A (110)-oriented slab of AgNi (approximately 8 Å thick) was studied in WC, where its total magnetic moment per atom equals 0.19 μB/atom.

Within r2SCAN, tetragonal BiHfZn(110) surface (No. 123) (slab thickness = 9.1 Å) (remark: doubtful: it includes the strain energy of another functional's geometry) is found to have a surface energy per unit area of 0.42 J m⁻².

Within PBE, a substitutional Mn impurity at the Ni site (next to 4 Ge, 4 Pd and 2 Si) in monoclinic Ge3Ni2Pd2Si (No. 6) (25% Mn-doped, at a (001) biaxial strain of +3% (ordered structure's axes)) is found to have a density of states N(E) averaged over approximately E_F ± 0.4 eV of 0.383 states/eV per atom, a spin polarization around the Fermi energy of -21.39 %, a total spin moment m_s of the cell of 2.325 μ_B and a maximum local spin moment of 2.337 μ_B.

tetragonal Al2As3Ga(100) surface (No. 119) (slab thickness = 8.0 Å) was studied in PET-OMat-S (machine-learned potential), where its surface energy per unit area equals 0.66 J m⁻².

Within HSE06+D3(BJ), 3C-CSi(110) surface (No. 216) (film thickness: 12.3 Å, termination: H) is found to have an electron affinity (EA) of 2.98 eV.

Within PBE, NbW3C4 (Imm2) is found to have a calculated energy band gap of 0.00 eV.

Within PBE, a free-standing 2D crystal of HfS2SeSn2Te3 (remark: doubtful: it includes the strain energy of another functional's geometry) is found to have a mixing energy relative to isostructural HfSn2S5Se and HfSn2Te5Se sheets of -19.77 meV per atom.

Within optB88-vdW, a free-standing 2D crystal of rhombohedral BiSbSnTe4 (No. 160) (1-layer) is found to have a calculated energy band gap of 0.73 eV.

Within HSEsol, wurtzite BN(11-20) surface (slab thickness = 12.8 Å) is found to have a calculated energy band gap of 5.38 eV. In the lab, bulk BN (hexagonal, P63/mmc) shows a band gap of 5.8 eV (direct).

A (001)-oriented slab of Fe3Ni2 (t_film ≈ 13 Å, surface ∥ parent {100}_tet, Pt replacing the outermost Ni) was studied in PBE, where its total magnetic moment per atom equals 1.80 μB/atom.

Within MACE-MPA-0 (machine-learned potential), the (11-20) surface of Ga2Al2PAs3 (R3m) (9.8 Å film) is found to have a surface energy per unit area of 0.64 J m⁻².

chalcopyrite CuAlSe2 (I-42d) was studied in PBE, where its G_VRH equals 28.76 GPa, its VRH Young's modulus equals 75.05 GPa, its elastic modulus C11 equals 88.07 GPa, its elastic modulus C12 equals 50.48 GPa, its elastic modulus C13 equals 52.61 GPa and its elastic modulus C33 equals 89.34 GPa.

Within PBEsol, a substitutional Ge impurity at the P site (next to 4 Nb and 2 Ta) in orthorhombic NbP2Ta (No. 44) (biaxial ε_∥ = +0.5% on (010) ≡ {100}_tet, doping level 1/18) is found to have a calculated E_gap (HOMO-LUMO) of 0.000 eV.

monoclinic Ni3Sn4 (No. 12) was studied in SevenNet-0 (machine-learned potential), where its cell volume per atom equals 18.3 Å³/atom. In experiments on Ni3Sn4 (C2/m), the volume is 17.86 Å³/atom (diffraction).

trigonal InN2Sc (No. 156) was studied in optB88-vdW (remark: doubtful: it includes the strain energy of another functional's geometry), where its E_f equals -0.95 eV/atom.

monoclinic AlGa3N2P2(010) surface (No. 8) (slab thickness = 7.0 Å) was studied in r2SCAN, where its ionization potential (IP) equals 5.63 eV.

Within PBEsol, orthorhombic Hg2S4SeZn3(010) surface (No. 44) (slab thickness = 7.9 Å) is found to have an ionization potential (IP) of 5.32 eV.

A (110)-oriented surface of tiemannite (HgSe) (slab thickness = 13.1 Å) was studied in WC, where its ionization potential (IP) equals 5.30 eV. Experimentally, HgSe (F-43m) has an ionisation energy of 5.8 eV (photoelectric threshold).

Within r2SCAN, cubic CdO4Zn3 (No. 221) is found to have an E_f of -1.36 eV/atom.

Within MACE-MPA-0 (machine-learned potential), a neutral vacancy on the O sublattice in calcite-type BGaO3 (No. 167) (vs. pure elements, 40 atoms/cell) is found to have a formation enthalpy of 6.24 eV.

monoclinic Cd3S2Se2Zn (No. 8) was studied in HSE06@PBE, where its calculated energy band gap equals 1.58 eV.

A substitutional Zr impurity at the Pb site (site 2 of 2) in rhombohedral BiLiO6Pb2 (No. 146) (1 in every 6 substituted) was studied in rSCAN, where its calculated widest DOS gap near the Fermi level E_F equals 1.161 eV and its calculated E_gap (HOMO-LUMO) equals 1.161 eV.

A free-standing 2D crystal of monoclinic Bi4Se3Te3 (No. 10) (1-layer) was studied in LDA, where its electron affinity (EA) equals 4.94 eV.

Within PBE, the (100) surface of ZnAuGe2 (Pmn21) (8.0 Å film) is found to have a density of states N(E) averaged over approximately E_F ± 0.2 eV of 0.336 states/eV per atom.

Within PBEsol, tetragonal FeMnTiV (No. 99) (remark: without LO-TO splitting) is found to have a maximum zone-center phonon frequency (no LO-TO splitting) of 394 cm⁻¹.

cubic Br8Li6V (No. 225) was studied in LDA, where its hole effective mass (harmonic mean over directions) equals 4.261 m_e and its maximum local spin moment equals 2.553 μ_B.

Within r2SCAN, neutral antisite Sn on the Se sublattice (site 3 of 3) in orthorhombic Ca3Se4Sn (No. 47) (32-site supercell) (remark: doubtful: the moment doesn't fit the electron count, so bands are partly filled on this k-mesh) is found to have a total spin moment m_s of the cell of 1.333 μ_B and a maximum local spin moment of 0.381 μ_B.

Within PBE, trigonal GaIn5P6(10-10) surface (No. 157) (slab thickness = 12.5 Å) is found to have an ionization potential (IP) of 5.21 eV.

monoclinic HfO8TiVW (No. 3) was studied in SevenNet-l3i5 (machine-learned potential), where its highest zone-center phonon frequency of the computed cell equals 799.8 cm⁻¹.

A substitutional Na impurity at the K site in rhombohedral H2KRb (No. 166) (1 in every 7 substituted) was studied in revPBE+D3(BJ), where its calculated widest DOS gap near the Fermi level E_F equals 3.361 eV and its calculated E_gap (HOMO-LUMO) equals 3.361 eV.

rhombohedral CaMgO2(10-10) surface (No. 166) (slab thickness = 4.6 Å) was studied in PBE, where its calculated energy band gap equals 1.91 eV.

Within PBEsol, B20 RuSi(001) surface (slab thickness = 4.7 Å) is found to have a work function of 4.71 eV.